Computed values

Formula & Space group & Functional & Remark & Result & observed \\
\hline
SnTa$_{2}$MoS$_{6}$ & P6$_{3}$22, no. 182 & r2SCAN & - & theoretical density 6.16 g/cc; E$_{hull}$ (compound itself excluded from the hull) -11 meV atom⁻¹; cohesive energy E$_{c}$ 5.31 eV per atom & - \\
β-lithium orthophosphate & - & G0W0@r²SCAN & - & smallest direct energy gap from single-shot GW with r²SCAN orbitals and eigenvalues 10.02 eV; difference between the direct and fundamental band gaps (G0W0 from r2SCAN) 0.12 eV & Li3PO4 (γ, Pnma): band gap 8.0 eV (single crystal) \\
Na$_{2}$MnScO$_{3}$F & R3m, no. 160 & r²SCAN+U & - & maximum magnetic moment on an individual atom 3.95 μ_B; magnetization 0.00 T; energy of the lowest non-ferromagnetic order relative to the ferromagnetic state -152 meV per magnetic atom & - \\
CaHgIn & P6$_{3}$/mmc, no. 194 & r2SCAN & - & net spin moment 0.0 μB/atom & - \\
CaLa2Te4 & R-3m & PBE & - & V/N 40 Å³ per atom & - \\
S$_{2}$Br & Pban, no. 50 & r²SCAN+D4 & - & formation energy per atom 0.0 eV per atom & - \\
KFeO$_{2}$ (potassium monoferrite) & Immm, no. 71 & r²SCAN+U & - & V/N 17 Å³ per atom & KFeO2 (Pbca): volume 15.55 Å³/atom (diffraction) \\
Mg$_{2}$FeTaO$_{6}$ & R3, no. 146 & r²SCAN+U & - & theoretical density 5.98 g/cc; E$_{hull}$ (compound itself excluded from the hull) 26 meV atom⁻¹ & - \\
Cu3Au-type Pt$_{3}$Sn & - & r2SCAN & - & V/N 16 Å³ per atom & volume 16.00 Å³/atom (diffraction) \\
KGaMo$_{2}$O$_{8}$ & P$\bar{3}$, no. 147 & r2SCAN & - & V/N 16 Å³ per atom & - \\
FeV2Se4 & Cm & HSE06 & - & V/N 19 Å³ per atom & - \\
YbPt$_{2}$Si$_{2}$ & P4/nmm, no. 129 & r2SCAN & - & theoretical density 12.05 g/cc; E$_{hull}$ (compound itself excluded from the hull) -73 meV atom⁻¹; cohesive energy E$_{c}$ 5.63 eV per atom; total DOS at the Fermi energy 0.64 per eV per atom & - \\
Cr$_{5}$O$_{12}$ & P622, no. 177 & r²SCAN+U & - & formation energy per atom -1.7 eV per atom & Cr5O12 (Pbcn): formation enthalpy -2935.1 kJ/mol (298 K) \\
Rb$_{2}$LuInBr$_{6}$ & P1, no. 1 & HSE06 & - & calculated VBM–CBM gap 3.9 eV & - \\
USiS & P4/nmm & r2SCAN & the magnetic order is undecided & maximum magnetic moment on an individual atom 2.04 μ_B; magnetization 0.00 T; magnitude of the spin polarisation P at the Fermi energy 0.0 %; energy of the lowest non-ferromagnetic order relative to the ferromagnetic state -1 meV per magnetic atom & - \\
K$_{3}$Cr$_{2}$VO$_{6}$ & C2/m, no. 12 & r2SCAN & - & V/N 12 Å³ per atom & - \\